Simulation summary

formula, space group, case, theory, remark, E_form [eV atom⁻¹], expt.
monoclinic SrHfCd4Sb4, "P2/m, #10", -, PBEsol, -, -0.21, -
monoclinic Hf2ZrTiTe8, "P2/m, #10", -, optB88-vdW, -, -0.85, -
monoclinic Bi2Sb4Te9, "Cm, #8", "free-standing 2D crystal, 1L", r2SCAN+D3(BJ), -, -0.11, -
orthorhombic ordered NbAs0.5P0.5, "Imm2, #44", -, PBEsol, doubtful: it includes the strain energy of another functional's geometry, -0.92, -
rhombohedral Zn2NCl, "R3m, #160", -, PBE+D3(BJ), -, -0.31, -
trigonal Cs2TiF6, "P-3m1, #164", -, PBEsol, -, -3.31, -
triclinic Ag2Mg4Ga2Se3S5, "P1, #1", -, PET-MAD-S 1.6 (machine-learned potential), -, -1.10, -
Ru3Ag, P4/mmm, -, MACE-MPA-0 (machine-learned potential), -, 0.36, -
Ga5As4Sb, Cm, -, PET-OMAD-S+D3(BJ) (machine-learned potential), -, -0.22, -
rhombohedral ordered InP0.5As0.5, "R3m, #160", -, r²SCAN, -, -0.37, -
orthorhombic MnRuP2, "Pmc2_1, #26", -, r2SCAN+rVV10, doubtful: it includes the strain energy of another functional's geometry, -0.56, -
tetragonal ordered Hf0.5Ti0.5O2, "I4_1md, #109", -, PBE, -, -3.29, "HfTiO4 (orthorhombic alpha-PbO2 type, disordered, Pbcn): formation enthalpy -2034 kJ/mol (powder, 298 K, oxide-melt solution calorimetry with tabulated oxide enthalpies)"
trigonal ScGaS3, "P3m1, #156", -, r²SCAN, doubtful: it includes the strain energy of another functional's geometry, -1.51, -
tetragonal ordered Hf0.25Zr0.75O2, "I-42m, #121", -, r²SCAN, doubtful: it includes the strain energy of another functional's geometry, -3.80, -
B4SbAs3, P-43m, -, AM05, -, 0.12, -
2H-WTe2, P63/mmc, "sheet, 1 layer", rev-vdW-DF2, -, 0.03, -